{"formula": "barium phosphide Ba3P", "sg": "P63/mcm, hexagonal", "case": "pressurized to 6 GPa", "xc": "r2SCAN", "mean atomic volume [Å^3/atom]": 33.6}
{"formula": "1T-TiSe2", "sg": "P-3m1, trigonal", "case": "pressurized to 3 GPa", "xc": "GFN1-xTB (tight binding)", "remark": "doubtful: it relaxed to a cell whose proportions differ from the given one's by over 8%", "mean atomic volume [Å^3/atom]": 18.6, "experiment": "TiSe2 (P-3m1) at ambient pressure: volume 21.60 Å³/atom (diffraction)"}